First-principles data

β-PbF2, at 10 GPa by PBE → mean atomic volume 15.9 Å³/atom; vs experiment: PbF2 (Fm-3m) at ambient pressure: volume 17.38 Å³/atom (diffraction)
GaAlP2 [P3m1], +2% biaxial strain in the (0001) plane, other dimensions held by PET-OMat-S+D3(BJ) (machine-learned potential) → strain energy 10.27 meV/atom, mean in-plane stress σ∥ (positive = tensile) 3.921 GPa
Ba [Fm-3m] by AM05 → mean atomic volume 51.3 Å³/atom; vs experiment: Ba (Im-3m): volume 63.44 Å³/atom (300 K, diffraction)
B2 IrAl [Pm-3m] by PBEsol (remark: doubtful) → average DOS within approximately ±0.2 eV of the Fermi level 0.234 states/eV per atom, mean carrier speed at the Fermi energy 3.929 10⁵ m/s
Li [Fm-3m] by PBEsol → Poisson's ratio (Voigt–Reuss–Hill average) 0.320; vs experiment: Li (bcc, Im-3m): Poisson's ratio 0.36
Na4I3Cl [Pm-3m] by PBEsol → density 3.438 g/cc, mean nearest-neighbour (NN) spacing 3.131 Å, a 6.261 Å, Cl–neighbour distance averaged over the 6 closest atoms 3.131 Å, I–neighbour distance averaged over the 6 closest atoms 3.131 Å
antifluorite Na2S [Fm-3m], -3% biaxial strain in the (110) plane by PW91 → mean atomic volume 22.6 Å³/atom; vs experiment: unstrained Na2S (Fm-3m): volume 23.39 Å³/atom (diffraction)
In2GaN3 [I4/mmm], on the lattice of Sc2GaN3 by PBEsol → calculated lowest direct bandgap 1.876 eV
HfNiGe [F-43m], on the lattice of TiNiGe by PBEsol → mean nearest-neighbour (NN) spacing 2.421 Å, ⟨d⟩ from the Hf site to its 4 NNs 2.421 Å
HfPtSi [F-43m], -0.75% biaxial strain in the (111) plane by rSCAN → calculated lowest direct bandgap 2.423 eV
L12 Ag3In by LDA → mean carrier speed at the Fermi energy 12.52 10⁵ m/s
AlInP2 [P-4m2] by PBEsol → mean atomic volume 22.8 Å³/atom